GGA-PBEsol run on In5P2As2Sb (space group Cm) finished: Hill shear modulus = 27.08 GPa, Hill-averaged Young's modulus = 70.01 GPa, ν_VRH = 0.292, calculated Vickers hardness (empirical relation) = 4.089 GPa, aggregate compressional wave velocity VP = 4.154 km/s, polycrystalline transverse sound velocity = 2.250 km/s
HSE run on In2SiS (space group R-3m) finished: cell volume per atom = 22 Å³ per atom
MS-PBEl run on AlGa2B2P5 (space group Cm) finished: electron band mass = 0.37 m_0
optB88-vdW run on InRb2CsBr4 (space group P2/m) finished: theoretical direct gap Eg,dir = 3.260 eV
r²SCAN run on chalcopyrite zinc germanium phosphide (space group I-42d) finished: cell volume per atom = 20 Å³ per atom [measured: volume = 20.05 Å³/atom (diffraction)]
LDA run on MgZn2O3 (space group I4/mmm), +1.6% biaxial strain in the (001) plane, other dimensions held finished: theoretical Eg = 1.4 eV [measured: MgZn2O3 (alloy, P63mc): band gap = 3.99 eV (film, optical transmission)]
r²SCAN-L run on Al4NSb3 (space group I-42m), +3% uniaxial deformation along [110] finished: strain energy = 6.077 meV per atom, stress along the uniaxial loading direction (positive for tension) = 2.856 GPa
TASK run on Sr2Ca2Bi2S (space group I4/mmm) finished: theoretical Eg = 1.9 eV
PET-OMAD-S (machine-learned potential) run on ZnTi5 (space group P4/mmm) (remark: doubtful: it relaxed to a cell whose proportions differ from the given one's by over 8%) finished: Hill shear modulus = 31.92 GPa, Hill-averaged Young's modulus = 86.56 GPa, elastic stiffness coefficient c11 = 149.9 GPa, elastic stiffness coefficient c12 = 56.37 GPa, elastic stiffness coefficient c13 = 87.56 GPa, elastic stiffness coefficient c33 = 141.5 GPa
PET-OMAD-S (machine-learned potential) run on AlGa2In2As5 (space group Imm2) (remark: without LO-TO splitting) finished: ω_max(Γ) = 338 1/cm
SevenNet-0 (machine-learned potential) run on Ca2Li2BrCl5 (space group P1) finished: cell volume per atom = 25 Å³ per atom
PBEsol+DMFT run on CoYSi (space group P4/nmm) finished: largest lasting magnetic moment of any d shell in the paramagnetic regime = 0.208 μ_B, instantaneous d-shell moment (maximum over sites) = 1.395 μ_B, quasiparticle mass renormalization = 1.147
SevenNet-0 (machine-learned potential) run on K3CsH4O4 (space group P1) finished: bulk modulus K = 23 GPa
HSE run on RhLi3O4 (space group Cmmm) (remark: not the ground state) finished: largest local magnetic moment (spin contribution) = 0.984 μ_B
HSE12s run on PbGeSi4 (space group P3m1) finished: theoretical Eg = 0.0 eV
PET-MAD-S 1.6+D3(BJ) (machine-learned potential) run on AlSiS3 (space group C2/m) (remark: doubtful: it relaxed to a cell whose proportions differ from the given one's by over 8%) finished: ΔEf = -0.9 eV/atom